crystal	symmetry	method	heat of formation [eV/atom]	observed
IrSi2	#225	PBEsol	-0.56	-
KLa7Pt2Rh2Te6	P-3m1	r2SCAN+rVV10	-1.50	-
Ta3CrC4	Pm-3m	r2SCAN	-0.51	-
Ti6Ta3Au4C6H	#160	r2SCAN	-0.74	-
MoCoB	Pnma	r2SCAN+rVV10	-0.39	-
wurtzite GaP	P63mc	r2SCAN	-0.52	GaP (F-43m): formation enthalpy = -103.2 kJ/mol, or -0.5348 eV/atom (298 K, tin solution calorimetry)
GaGeIr2LiMg3	#164	r2SCAN+rVV10	-0.46	-
N6Ti2W3	#182	r2SCAN	-1.07	-
zinc tin phosphide (ZnSnP2)	#157	r2SCAN+rVV10	-0.24	ZnSnP2 (I-42d): formation enthalpy = -86.6 kJ/mol, or -0.224 eV/atom
CuGeTi	#139	r2SCAN	-0.47	-
BiPt2Sb	#57	r2SCAN+rVV10	-0.35	-
BiCsO6RaTe	#131	PBEsol	-1.66	-